| Formula | Space group | System | Theory | Remark | Result | measured |
|---|---|---|---|---|---|---|
| Ag2RbPS4 | I-42m | - | r2SCAN meta-GGA | without LO-TO splitting | highest zone-center phonon frequency 521 cm⁻¹ | - |
| PtPdNi2 | Cmmm, no. 65 | - | HSE06 hybrid DFT | - | density of states within about 0.4 eV of the Fermi level 0.372 states/eV per atom; spin polarisation near the Fermi level -49.16 %; largest spin moment on one atom 1.355 μB | - |
| SrO4Br2 | Ccce, no. 68 | - | vdW-DF-cx | doubtful: it relaxed to a cell whose proportions differ from the given one's by over 8% | lowest optical phonon at the zone centre (negative if imaginary) 64.60 cm⁻¹ | - |
| BaMg3Te4 | P4/mmm | - | rev-vdW-DF2 | - | volume 32.4 Å³ per atom | - |
| BiTeF | P63mc | +2% biaxial strain in the (0001) plane | r2SCAN+D3(BJ)-ATM | - | mean electronic relative permittivity 8.266; long-wavelength refractive index (mean over directions) 2.875 | - |
| ThOHI | R-3m, no. 166 | - | rVV10 | without LO-TO splitting | highest zone-center phonon frequency 1192 cm⁻¹ | - |
| Hg2Be3S4Se | R3m, no. 160 | - | optB86b-vdW | doubtful: it includes the strain energy of another functional's geometry | formation energy -0.61 eV per atom | - |
| Sr2AgAs | R-3m, no. 166 | - | DFT (PBEsol) | without LO-TO splitting | highest zone-center phonon frequency 150 cm⁻¹ | - |
| K2HfRuO6 | Fm-3m, no. 225 | fixed K2NbRuO6 cell | TM | - | density of states within about 0.2 eV of the Fermi level 0.495 states/eV per atom | - |
| CsSnF2Br | Cm | -0.75% uniaxial strain along [010] | DFT (PBEsol) | - | energy relative to the unstrained cell 0.108 meV/atom; uniaxial stress, positive in tension -0.171 GPa | - |
| HfNiP | P-6m2, no. 187 | - | MS-B86bl | - | formation energy -1.08 eV per atom | - |
| YPt3P | P4mm, no. 99 | - | PET-OMat-S (machine-learned potential) | - | bulk modulus 159 GPa | - |
| Pb3Sn2Se2Te3 | R3m, no. 160 | - | r2SCAN meta-GGA | - | mean electron effective mass 0.14 electron masses | - |
| ScPd2Ag | P4/mmm, no. 123 | - | DFT (PBEsol) | - | volume 15.8 Å³ per atom | - |
| LaGaSiN | P4/nmm, no. 129 | - | DFT (PBEsol) | - | lowest optical phonon at the zone centre (negative if imaginary) 73.37 cm⁻¹ | - |
| BaAuGa3 | I4mm, no. 107 | - | DFT (PBEsol) | - | lowest optical phonon at the zone centre (negative if imaginary) 67.23 cm⁻¹; resistivity from phonons at 300 K (in the basal plane) 18.67 μΩ cm; resistivity from phonons at 300 K (along c) 30.59 μΩ cm; electron-phonon coupling constant λ 0.511; electrons' mean free path at 300 K 7.130 nm | - |
| ordered In0.4Ga0.6N | Imm2, no. 44 | - | GFN1-xTB (tight binding) | - | shear modulus (Hill average) 42.83 GPa; Young's modulus (Hill average) 110.8 GPa; Poisson's ratio (Hill average) 0.294; Vickers hardness (empirical estimate) 6.468 GPa; longitudinal speed of sound in a polycrystal 5.008 km/s; transverse speed of sound in a polycrystal 2.705 km/s | - |
| LaYCN2O2 | P3m1, no. 156 | at a pressure of 10 GPa | DFT (PBEsol) | - | lowest optical phonon at the zone centre (negative if imaginary) 101.3 cm⁻¹ | - |
| ordered CdS0.2Te0.8 | I-4, no. 82 | - | DFT (PBEsol) | doubtful | mean electronic relative permittivity 8.690; long-wavelength refractive index (mean over directions) 2.948 | - |
| NiSn | P6_3/mmc, no. 194 | +1.5% strain applied along the [0001] axis | HSE06 hybrid DFT | - | calculated band gap 0.00 eV | - |
| ZnAlAsS | R3m, no. 160 | - | HSE06 hybrid DFT | - | calculated smallest direct gap 2.290 eV | - |
| SrScZn2Ga2 | P-3m1, no. 164 | - | DFT-LDA | - | lowest optical phonon at the zone centre (negative if imaginary) 97.12 cm⁻¹ | - |
| Ti2Au3 | C2/m, no. 12 | - | r2SCAN meta-GGA | - | mean distance from the Au site to its 12 nearest neighbours 2.884 Å | - |
| RbMgAsCl6 | P312 | - | evGW0@r2SCAN | - | calculated band gap 6.10 eV | - |
| Ge2N2O | Cmc2_1, no. 36 | - | DFT (PBEsol) | - | static dielectric constant 7.6 | - |
| Al2TeSe4 | I4/m, no. 87 | - | PBEsol+D3(BJ) | - | formation energy -0.56 eV per atom | - |
| AlSiP | P3m1, no. 156 | - | rSCAN | - | volume 20.5 Å³ per atom | - |
| SrCa2As2P | Amm2 | - | r2SCAN+rVV10 | - | volume 26.8 Å³ per atom | - |
| Ga2Al4N3As3 | P3m1, no. 156 | - | r2SCAN meta-GGA | - | lowest optical phonon at the zone centre (negative if imaginary) 45.60 cm⁻¹ | - |
| Ag | - | biaxially strained by +1.5% in the (110) plane, cell otherwise fixed | HSE06 hybrid DFT | - | calculated band gap 0.00 eV | unstrained Ag (Fm-3m): band gap = 0 eV (a metal, no gap) |
| SrMgPO4F | C2/c, no. 15 | fixed CaMgPO4F cell | r2SCAN meta-GGA | without LO-TO splitting | highest zone-center phonon frequency 1094 cm⁻¹ | - |
| Cr6PdPtN2 | Fm-3m, no. 225 | sheared by +6.75% between the [001] and [110] axes | DFT (PBEsol) | doubtful | lowest optical phonon at the zone centre (negative if imaginary) 66.49 cm⁻¹ | - |